DFT results

optB86b-vdW gives YNiAl (P6̄2m) an atomic volume of 17.9 A^3/atom.
AFQMC, under hydrostatic pressure predicts that ZnTe (on the r2SCAN+rVV10 structure) (remark: in a supercell of 8 atoms, carried to the infinite crystal by the RPA) has an incompressibility of 54 GPa. In experiments on it, the bulk modulus is 51 GPa.
BLYP gives BaEr₂CuO₅ (Pnma) (remark: in its own antiferromagnetic order; 4f moments left out) a magnetic moment per atom of 0.00 Bohr magnetons per atom.
PBEsol, Reuss's bound at 300 K, on the crystal relaxed again in that gives chalcopyrite CuAlS2 (I-42d) an incompressibility of 88 GPa. In the lab, CuAlS2 (I-42d) shows a bulk modulus of 99 GPa (300 K, X-ray diffraction under pressure).